With r2SCAN meta-GGA, we obtain for Hg2GeF6 in P-1 a cell volume per atom of 16.7 Å^3/atom.
Calculations on CsSb2Br5Cl2 in Fmm2, No. 42 with r²SCAN+rVV10 yield a cell volume per atom of 35.2 Å^3/atom.
As measured, InBr (Cmcm) has a volume of 32.67 Å³/atom (diffraction). With optB86b-vdW, we obtain for InBr in P4/nmm, No. 129 a cell volume per atom of 30.7 Å^3/atom.
As measured, CaAuSb (P63/mmc) has a volume of 23.85 Å³/atom (diffraction). Calculations on CaAuSb in P63/mmc with r2SCAN meta-GGA yield a cell volume per atom of 25.6 Å^3/atom.
With r²SCAN+rVV10, we obtain for KNa2BP2 in P21/c, No. 14 a cell volume per atom of 24.4 Å^3/atom.
Experimentally, KAlF4 (P4/mbm) has a volume of 13.05 Å³/atom (diffraction). Calculations on KAlF4 in P-62m, No. 189 with r2SCAN meta-GGA yield a cell volume per atom of 13.7 Å^3/atom.
With r2SCAN meta-GGA, we obtain for CaTc2P2 in I4/mmm, No. 139 a cell volume per atom of 16.6 Å^3/atom.
Calculations on (HF)2(OF2) in Cm with r²SCAN+rVV10 yield a cell volume per atom of 12.3 Å^3/atom.
With r2SCAN meta-GGA, we obtain for ZrNbSb in I4/mmm, No. 139 a cell volume per atom of 21.2 Å^3/atom.
With r2SCAN meta-GGA, we obtain for PbFCl-type CaBrF in P4/nmm, No. 129 a cell volume per atom of 20.6 Å^3/atom.
Experimentally, Rb2CuTaS4 (Fddd) has a volume of 28.19 Å³/atom (diffraction). Calculations on Rb2CuTaS4 in Fddd, No. 70 with HSE06 hybrid DFT yield a cell volume per atom of 29.2 Å^3/atom.
With rev-vdW-DF2, we obtain for BiRhTe in P213, No. 198 a cell volume per atom of 23.6 Å^3/atom.